{"formula": "Sn3GeSe4", "sg": "R3m, #160", "xc": "LDA", "energy of formation [eV per atom]": -0.3}
{"formula": "IrSb", "sg": "F-43m", "xc": "r²SCAN+SOC", "density of states within about 0.2 eV of the Fermi level [states/eV per atom]": 0.596, "mean Fermi velocity [10⁵ m/s]": 7.141, "energy relative to the P63/mmc structure [meV/atom]": 422.6}
{"formula": "C32H30O8S2", "sg": "P-1, #2", "case": "pressure: 1.5 GPa", "xc": "HSE06+D3(BJ)", "remark": "doubtful: the cell isn't fully relaxed", "calculated band gap [eV]": 1.2}
{"formula": "HfZrNi2Si4", "sg": "P4mm, #99", "xc": "r2SCAN", "density of states within about 0.2 eV of the Fermi level [states/eV per atom]": 0.572}
{"formula": "Cl (elemental chlorine)", "sg": "C2/m, #12", "xc": "PET-OMAD-S+D3(BJ) (machine-learned potential)", "volume [Å³ per atom]": 25, "lab value": "Cl (Cmce): volume = 27.89 Å³/atom (55 K, diffraction)"}
{"formula": "ScPdSn", "sg": "P-62m, #189", "case": "+1% [0001] uniaxial strain", "xc": "r2SCAN", "mean transverse strain [%]": -0.335}
{"formula": "HfTi3N2", "sg": "P4mm", "xc": "r2SCAN", "lattice constant a [Å]": 3.125, "lattice constant c [Å]": 8.000, "density [g/cm³]": 7.439, "mean distance to the nearest neighbour [Å]": 2.092, "shortest distance from Ti to its first shell of neighbours [Å]": 2.011, "longest distance from Ti to its first shell of neighbours [Å]": 2.212}
{"formula": "AuCoS2", "sg": "P6_3/mmc, #194", "xc": "PBEsol", "remark": "doubtful: the gap is so narrow that the bands may be crossed or inverted", "calculated band gap [eV]": 0.1}
{"formula": "Cs2MgSnTe4", "sg": "I-42m", "xc": "HSE06", "mean electron mass [electron masses]": 0.51}
{"formula": "AgCu2Cl4", "sg": "P-42m, #111", "case": "pressure: 4 GPa", "xc": "GFN1-xTB (tight binding)", "volume [Å³ per atom]": 22}
{"formula": "PbBi2S4", "sg": "R-3m", "case": "-2% biaxial strain in the (0001) plane", "xc": "r²SCAN+rVV10", "calculated smallest direct gap [eV]": 1.148}
{"formula": "TiIrCoRu", "sg": "F-43m, #216", "xc": "LDA", "remark": "doubtful", "energy of formation [eV per atom]": 0.0}
{"formula": "CuGaSe2 (CGSe)", "sg": "P4_2/m, #84", "xc": "PBEsol", "volume [Å³ per atom]": 26, "lab value": "CuGaSe2 (I-42d): volume = 21.76 Å³/atom (293 K, diffraction)"}
{"formula": "Na2CaGe", "sg": "Fm-3m, #225", "xc": "OFR2", "remark": "doubtful: the gap is so narrow that the bands may be inverted", "mean electron mass [electron masses]": 0.29}
{"formula": "Ba2PbTe3", "sg": "P-3m1, #164", "xc": "HSE06", "energy of formation [eV per atom]": -1.5}
{"formula": "YPd2Bi", "sg": "P4/mmm, #123", "case": "P4/mmm ordering, 67% unlike pairs", "xc": "PBEsol+DMFT", "largest lasting moment of a d shell in the paramagnet [μB]": 0.012, "largest instantaneous moment of a d shell [μB]": 0.688, "mass enhancement of the quasiparticles": 1.013}